We ran r²SCAN on rhombohedral WRb2CsO3F3 in R3 and found that its average volume per atom is 20 Å³/atom.
When Sr (Fm-3m) is measured, the volume is 56.32 Å³/atom (diffraction). We ran GGA-PBEsol on hcp Sr in P63/mmc and found that its average volume per atom is 52 Å³/atom.
Measurements on RbAs (P212121) find a volume of 34.27 Å³/atom (diffraction). We ran GGA-PBEsol on orthorhombic RbAs in Cmcm and found that its average volume per atom is 34 Å³/atom.
Measurements on unstrained TaC (Fm-3m) find a volume of 11.04 Å³/atom (diffraction). We ran LDA on rock-salt tantalum carbide in Fm-3m ((110) biaxial strain, ε = -1.5%) and found that its average volume per atom is 11 Å³/atom.
When MgAg2Al2 in C2/m (at 1.5 GPa) is calculated with HSE, the average volume per atom is 17 Å³/atom.
We ran HSE on monoclinic Ag2SeS in Cm (remark: doubtful: it relaxed to a cell whose proportions differ from the given one's by over 8%) and found that its average volume per atom is 22 Å³/atom.
We ran HSE on tetragonal PbGe4SeTe4 in I4/mmm and found that its average volume per atom is 27 Å³/atom.
When cubic RuNb3 in Fm-3m is calculated with r²SCAN, the average volume per atom is 17 Å³/atom.
When monoclinic WNbTa4 in C2/m ((010) biaxial strain, ε = -1.6%) is calculated with HSE, the average volume per atom is 17 Å³/atom.
We ran PET-OMAD-S (machine-learned potential) on famatinite-type Ga3InN4 and found that its average volume per atom is 12 Å³/atom.
When trigonal PtSn2SSe5 in P3m1 is calculated with r2SCAN+rVV10+SOC, the average volume per atom is 24 Å³/atom.
We ran MACE-MPA-0 (machine-learned potential) on monoclinic GaAgSeTe in Cc (pressurized to 3 GPa) and found that its average volume per atom is 27 Å³/atom.
We ran MACE-MPA-0 (machine-learned potential) on tetragonal Zn2Mg2SeTe3 in P-4m2 and found that its average volume per atom is 30 Å³/atom.
When hexagonal Pt3SrSi2 in P6/mmm is calculated with r²SCAN, the average volume per atom is 18 Å³/atom.
When tetragonal ZnRh5 in P4/mmm is calculated with PET-OMat-S (machine-learned potential), the average volume per atom is 14 Å³/atom.
When trigonal WTaS2Se2 in P3m1 ((0001) biaxial strain, ε = +1%) is calculated with HSE06+D3(BJ), the average volume per atom is 19 Å³/atom.
Measurements on BaSe3 (P-421m) at ambient pressure find a volume of 28.15 Å³/atom (diffraction). When tetragonal BaSe3 (barium triselenide) in P-421m (pressurized to 0.5 GPa) is calculated with r²SCAN, the average volume per atom is 29 Å³/atom.
We ran rSCAN on D03 YMg3 and found that its average volume per atom is 24 Å³/atom.
When monoclinic PtTe5 in P2/m is calculated with PET-OMat-S (machine-learned potential), the average volume per atom is 30 Å³/atom.
When cubic GaNiNb in F-43m is calculated with GGA-PBEsol, the average volume per atom is 15 Å³/atom.
When MgRh5 in P-62m is calculated with LDA, the average volume per atom is 14 Å³/atom.
When Au3Cu5 in Cmmm (-1.2% biaxial strain in the (001) plane) is calculated with EAM (force field), the average volume per atom is 13 Å³/atom.
When rhombohedral PtPdH6 in R-3 is calculated with SG4, the average volume per atom is 8 Å³/atom.
When orthorhombic AuMg2Eu in Cmcm is calculated with HSEsol, the average volume per atom is 25 Å³/atom.